Calculated properties

[r2SCAN] Pt2Si in I4/mmm, +0.5% biaxial strain in the (001) plane: volume per atom = 16 Å³/atom; vs observed: unstrained Pt2Si (I4/mmm): volume 15.49 Å³/atom (diffraction)
[PBE] hexagonal KAu5 in P6/mmm, #191: volume per atom = 22 Å³/atom; vs observed: volume 20.75 Å³/atom (diffraction)
[PBEsol] tetragonal Si5C3Ge2 in I-4m2, #119, -1.6% biaxial strain in the (001) plane: volume per atom = 14 Å³/atom
[PBEsol] trigonal Sn3N4 (tin(IV) nitride) in P31c, #159: volume per atom = 17 Å³/atom
[Stillinger-Weber (force field)] Hg2SSe in P1: volume per atom = 27 Å³/atom
[MACE-MPA-0 (machine-learned potential)] RbKNb2O6 in Amm2: volume per atom = 14 Å³/atom
[revPBE] cubic Cs2AgAlH6 in Fm-3m, #225: volume per atom = 16 Å³/atom
[PET-OMat-S (machine-learned potential)] tetragonal PbAl7 in P4/mmm, #123: volume per atom = 19 Å³/atom
[r2SCAN] rhombohedral Zr2W2C3 in R3m, #160, +0.5% biaxial strain in the (0001) plane: volume per atom = 13 Å³/atom
[PBE] trigonal Pb3Zn3S5Te in P3m1, #156: volume per atom = 29 Å³/atom
[MACE-MPA-0 (machine-learned potential)] Ge2Sb2Te5 in Cm: volume per atom = 32 Å³/atom
[PBEsol] orthorhombic YAlN2 in Pmmn, #59: volume per atom = 11 Å³/atom
[PBEsol] fcc chromium(II) hydride (remark: not the ground state): volume per atom = 6 Å³/atom
[PBE] monoclinic Ca2Co2In in C2, #5: volume per atom = 21 Å³/atom
[PBEsol] monoclinic GeSi7 in Pm, #6, -1.2% uniaxial strain along [001]: volume per atom = 20 Å³/atom
[PBEsol] SrRuS3 in Imma: volume per atom = 20 Å³/atom